DFT results

According to r2SCAN, the (0001) surface of YInTe2 (R-3m) has an ionization energy of 3.9 eV.
According to r2SCAN, a (110)-oriented surface of orthorhombic Ba$_2$Nd$_2$Fe$_4$O$_{11}$ (#65) (remark: 4f levels left out) has an ionization energy of 3.5 eV.
According to r2SCAN+U+rVV10, a (001)-oriented surface of triclinic Cu$_5$V$_2$O$_{10}$ (#2) has an ionization energy of 7.1 eV.
In experiments on CaSnO3 (Pnma), the ionisation energy is 8.207 eV (film, 17 nm, in situ UPS). According to r2SCAN, a (130)-oriented surface of post-perovskite calcium tin oxide has an ionization energy of 5.0 eV.
According to r2SCAN, a (10-1)-oriented surface of monoclinic CsC$_2$N$_5$ (#15) has an ionization energy of 7.1 eV.
According to r2SCAN+rVV10, a (010)-oriented surface of orthorhombic AlSiCN (#26) has an ionization energy of 5.8 eV.
At the r2SCAN level, a (110)-oriented surface of lead-tin yellow type I (Pb$_2$SnO$_4$) (#135) shows an ionization energy of 5.0 eV.
According to r2SCAN, a (0001)-oriented surface of trigonal K$_2$SO$_3$ (potassium sulphite) (#164) has an ionization energy of 3.7 eV.
According to r2SCAN, the (011) surface of LiNb5O8 (P21/c) has an ionization energy of 3.9 eV.
According to r2SCAN+rVV10, a (0001)-oriented surface of rhombohedral Na$_3$Ag$_3$W$_2$O$_6$F$_6$ (#148) has an ionization energy of 5.5 eV.
According to r2SCAN, a (001)-oriented surface of tetragonal AgHg$_2$BS$_4$ (#121) has an ionization energy of 5.2 eV.
According to r2SCAN+rVV10, a (001)-oriented surface of tetragonal CuHg$_2$AlS$_4$ (#121) has an ionization energy of 5.2 eV.
At the r2SCAN+rVV10 level, a (0001)-oriented surface of ilmenite sodium bismuthate(V) (#148) shows an ionization energy of 6.0 eV.
According to r2SCAN+rVV10, a (11-20)-oriented surface of rhombohedral CdInSbTe (#160) has an ionization energy of 5.1 eV.
At the r2SCAN level, a (110)-oriented surface of tetragonal Sr$_3$ZnON$_2$ (#123) shows an ionization energy of 2.9 eV.
According to r2SCAN+rVV10, a (102)-oriented surface of tetragonal ZnAl$_2$GeN$_4$ (#121) has an ionization energy of 5.4 eV.
At the r2SCAN+rVV10 level, the (10-10) surface of alpha-Cs3Sb2Cl9 (P-3m1) shows an ionization energy of 5.4 eV.
According to r2SCAN, the (0 0 1) facet of Na2TlGdCl6 (#4) has an ionization energy of 7.3 eV.
According to r2SCAN, a (001)-oriented surface of monoclinic CaBi$_2$O$_4$ (#12) has an ionization energy of 5.8 eV.
At the r2SCAN level, a (0001)-oriented surface of trigonal AuGaTe (#164) shows an ionization energy of 5.7 eV.
At the r2SCAN level, the (110) surface of In2BiP (I-42d) shows an ionization energy of 4.8 eV.
According to r2SCAN, a (11-1)-oriented surface of double perovskite Ca$_2$AlNbO$_6$ has an ionization energy of 5.4 eV.
According to r2SCAN+D4, a (0001)-oriented surface of trigonal Zr(HPO$_3$)$_2$ (zirconium phosphite) (#164) has an ionization energy of 6.9 eV.
At the r2SCAN level, a (010)-oriented surface of orthorhombic Ra$_4$Ti$_3$O$_{10}$ (#42) shows an ionization energy of 3.0 eV.